Simulation summary

wolframite-type gallium tantalate, Ga-site Li (Li_Ga), 1 out of 4 | PBEsol+SOC | net spin magnetization integrated over the cell: 1.999 μ_B | largest single-site spin moment (m_max): 0.258 μ_B | largest single-atom μ_orb (magnitude): 0.003 μ_B
La3NiIn5 (P31m), neutral Ni-on-In antisite (9-fold site), 27-atom cell | HISS | DOS near EF (about ±0.4 eV): 0.385 states/eV per atom
cubic Co1 Mo1 Nb2 (110) surface (Fm-3m, no. 225), 6.6 Å thick film | HSE (remark: doubtful: it includes the strain energy of another functional's geometry) | E_surf: 2.65 J m⁻²
Y2O3 (yttria), (001) film, about 13 Å thick, with gadolinium in place of the outermost yttrium | HISS | largest single-site spin moment (m_max): 6.868 μ_B
hexagonal Mg3N2 (magnesium nitride) (P6_3/mmc, no. 194), N-site S (S_N) (5-fold site), 1 out of 28 | PET-OMat-S+D3(BJ) (machine-learned potential) | energy of substitution: 0.61 eV
BaSr4SnS6 (C2/m) | SOGGA | E_form: -1.83 eV/atom
Ta3Mo (P-1), neutral Ta vacancy (site 3 of 3), 32-atom cell | HSE | DOS near EF (about ±0.4 eV): 0.799 states/eV per atom
monoclinic Ag1 Cr1 Sr1 Te3 (010) surface (P2_1/m, no. 11), 8.4 Å thick film | r2SCAN+rVV10 | ionization potential (IP): 4.57 eV
Sc3Pd2Ge4 (C2/m), neutral Sc vacancy (13-fold site), 27-atom cell, from the pure elements | r²SCAN | formation energy: 3.35 eV
C40 tungsten disilicide, Si-site vanadium, 1 out of 18 | mBEEF (remark: doubtful: it includes the strain energy of another functional's geometry) | energy of substitution: 0.68 eV
trigonal Nb2C (diniobium carbide) (P-3m1, no. 164), Nb-site Al (Al_Nb), 1 out of 18 | r²SCAN | unit-cell parameter a: 3.127 Å | c-axis length: 4.965 Å | ⟨d⟩ from the doped site to its 3 NNs: 2.250 Å | per-atom volume change ΔV/V0: -0.706 %
Pb7S5Se2 (P-1), (100) surface, 8.2 Å film | SevenNet-l3i5 (machine-learned potential) | E_surf: 0.27 J m⁻²
tetragonal Co5 Ir4 (100) surface (I4/mmm, no. 139), 7.7 Å thick film | GGA-PBEsol | DOS near EF (about ±0.2 eV): 1.363 states/eV per atom | spin polarization near the Fermi level: -12.39 % | largest single-site spin moment (m_max): 1.914 μ_B
monoclinic Al1 Rb1 S2 (C2, no. 5), neutral S self-interstitial (S_i), simulation box of 32 atoms | HSE | calculated largest spacing between adjacent energy levels near the Fermi level: 4.209 eV | calculated HOMO-LUMO gap: 4.209 eV
SrSi7P10 (P1), Te substituting for P (site 10 of 10), 5% Te | HSE | calculated largest spacing between adjacent energy levels near the Fermi level: 1.160 eV | calculated HOMO-LUMO gap: 0.000 eV
hexagonal Ca1 Pt4 Sn2 Y1 (11-20) surface (P-6m2, no. 187), 9.0 Å thick film | HSE | calculated band gap: 0.00 eV
cubic Laves phase PuAl2 | GGA-PBEsol | largest single-site spin moment (m_max): 4.883 μ_B
tetragonal Ag1 Ga2 Pt3 (110) surface (P4/mmm, no. 123), 8.1 Å thick film | GGA-PBEsol | E_surf: 1.31 J m⁻²
orthorhombic Ca3 Rh1 (Pnma, no. 62) | GGA-PBEsol | DOS near EF (about ±0.4 eV): 0.560 states/eV per atom
rhombohedral Al1 As1 In1 Sb1 (11-20) surface (R3m, no. 160), 10.8 Å thick film | LDA | ionization potential (IP): 4.94 eV
hexagonal Fe3GeTe2 (FGT) (P6_3/mmc, no. 194) | r2SCAN+D3(BJ) | DOS near EF (about ±0.4 eV): 0.571 states/eV per atom | spin polarization near the Fermi level: -13.17 % | largest single-site spin moment (m_max): 2.826 μ_B [experiment: ordered moment 1.625 μB (for Fe, saturation moment per Fe at 0 K)]
hexagonal Cu3 Ir1 Rh3 (P6_3/m, no. 176) | vdW-DF3-opt2 | calculated band gap: 0.00 eV
Ir2Rh (I41/amd), (001) surface, 17.2 Å film | TASK | DOS near EF (about ±0.2 eV): 1.020 states/eV per atom
rhombohedral C4 N1 Ti5 (R-3m, no. 166), C-site Cl (Cl_C) (site 2 of 2), 1 out of 16 | GGA-PBEsol | DOS near EF (about ±0.4 eV): 0.275 states/eV per atom
Ba2Bi (I4/mmm) | GGA-PBEsol | DOS near EF (about ±0.4 eV): 0.709 states/eV per atom
TiV3 (P4/nmm), (100) surface, 4.5 Å film | MEAM (force field) | E_surf: 2.81 J m⁻²
trigonal C4 Si1 Ti1 W2 (11-20) surface (P3m1, no. 156), 6.4 Å thick film | GGA-PBEsol (remark: doubtful: the cells may differ in a second way, such as a distortion that only some of them made, so their differences needn't come from the stated change) | calculated band gap: 0.00 eV
Ti2PtNiCu2Al2 (P-4m2) | HSE | DOS near EF (about ±0.4 eV): 0.328 states/eV per atom
Ba8Au2P (C2/m), (100) surface, 13.2 Å film | r2SCAN+D3(BJ)-ATM | DOS near EF (about ±0.2 eV): 0.882 states/eV per atom
monoclinic Ga3 Mg4 Pt2 (C2/m, no. 12) | OFR2 | calculated band gap: 0.00 eV
trigonal Pb2 Se2 Sn1 Te1 (P3m1, no. 156), Sn-site Cu (Cu_Sn), 1 out of 4 | GGA-PBEsol (remark: doubtful) | energy of substitution: 1.29 eV
tetragonal C2 La3 Si2 (100) surface (I4/mmm, no. 139), 5.7 Å thick film | r2SCAN+SOC (remark: doubtful: it includes the strain energy of another functional's geometry) | E_surf: 1.34 J m⁻²